Within PBEsol, In3ScN4 in P3m1 (remark: without LO-TO splitting) is found to have a highest-frequency Γ mode without LO–TO splitting of 615 cm^-1.

Ag2AuIn3Sn2 in No. 6 was studied in SevenNet-l3i5 (machine-learned potential), where its V/N equals 24.7 A^3/atom.

tetragonal strontium tin oxide in No. 140 was studied in PBEsol+D3(BJ), where its V/N equals 13.0 A^3/atom. In experiments on SrSnO3 (Pnma), the volume is 13.07 Å³/atom (diffraction).

Within LDA, carborundum in No. 160 (remark: doubtful: it includes the strain energy of another functional's geometry) is found to have a formation enthalpy of 0.34 eV per atom. As measured, SiC (phase not stated) has a formation enthalpy of -65 kJ/mol (298 K).